First-principles data

2H-copper gallium oxide / B3LYP+D4 / calculated VBM–CBM gap: 3.06 eV [measured: CuGaO2 (phase not stated): optical gap = 3.6 eV (direct absorption edge, at F and L points)]
ordered Zr0.5Ti0.5O2 (P2/c) / r²SCAN / heat of formation: -3.49 eV/atom [measured: ZrTiO4 (orthorhombic alpha-PbO2 type, disordered, Pbcn): formation enthalpy = -2015 kJ/mol (powder, 298 K, oxide-melt solution calorimetry with tabulated oxide enthalpies)]
NiPtIr2Si4 (Pm), V_Ir[0] (site 2 of 2), 32 atoms per supercell / vdW-DF-C09 / average DOS within approximately ±0.4 eV of the Fermi level: 0.261 states/eV per atom
ordered In0.5Ga0.5N (R3m), (11-20) surface plane, 6.8 Å thin film / vdW-DF-cx / calculated VBM–CBM gap: 0.85 eV [measured: In0.5Ga0.5N (alloy, wurtzite, P63mc): band gap = 1.75 eV (film, 295 K, optical absorption)]
Cu2SrB2O6 (I4/mcm) / PBE (remark: not the ground state) / magnetic moment: 0.18 μ_B/atom
cristobalite-type boron phosphate (I-4), V_B[0], 30 atoms per supercell / PBEsol / cell spin magnetic moment: 3 μ_B / largest local magnetic moment (spin contribution): 0.499 μ_B
Bi2Te2S (R-3m), free-standing 2D crystal, layer number N = 1 / PBEsol+D3(BJ) / CBM depth below vacuum: 4.48 eV
Sn (tin), film, in (001) orientation,, ca. 9 Å thick / r²SCAN / average DOS within approximately ±0.2 eV of the Fermi level: 0.500 states/eV per atom
HfZrN2 (I41/amd) / PET-OMat-S (machine-learned potential) / heat of formation: -1.82 eV/atom
CoTi (Pm-3m), (110) surface plane, 4.2 Å thin film / PBEsol (remark: doubtful) / WF: 4.10 eV
AgIrSi2 (Pmn2_1), (100) surface plane, 3.6 Å thin film / PBEsol (remark: doubtful) / WF: 4.36 eV
WGeSi (P4/nmm), As substituting for Si, 1 in 8 / PET-OMat-S (machine-learned potential) / energy of substitution: 0.97 eV